At the HSE06 level, ScPtPdIn (space group F-43m) shows an average volume per atom of 17 Å³/atom.

According to r2SCAN, KIn2ClBr2 (space group I4/mmm) has an average volume per atom of 35 Å³/atom.

According to HISS, Ca3LaFe4C4 (space group I4mm) (ε_biax = -1.5% in the (100) plane) has an average volume per atom of 16 Å³/atom.

According to HSE06, TiCu4ZnAl2 (space group P4/mmm) has an average volume per atom of 13 Å³/atom.

According to LDA, Ti3C2Si MAX phase has an average volume per atom of 12 Å³/atom. In experiments on it, the volume is 11.96 Å³/atom (diffraction).

According to r2SCAN, Heusler NbRu2Al has an average volume per atom of 15 Å³/atom. In experiments on it, the volume is 14.43 Å³/atom (diffraction).

At the HSE06 level, Au2InGaSe4 (space group I-4) shows an average volume per atom of 26 Å³/atom.

According to HSE03, SrRu2Si2 (space group I4/mmm) has an average volume per atom of 18 Å³/atom.

According to r2SCAN+SOC, VMo3Cu4Al4 (space group I4mm) (under 8 GPa pressure) has an average volume per atom of 13 Å³/atom.

At the PBEsol level, Hf3NbCN3 (space group P3m1) shows an average volume per atom of 11 Å³/atom.

According to PET-OMat-S (machine-learned potential), KGeAs (space group P3m1) has an average volume per atom of 28 Å³/atom.

At the PET-OMAD-S (machine-learned potential) level, SrRh2B2 (space group Fddd) shows an average volume per atom of 15 Å³/atom. In experiments on it, the volume is 15.02 Å³/atom (diffraction).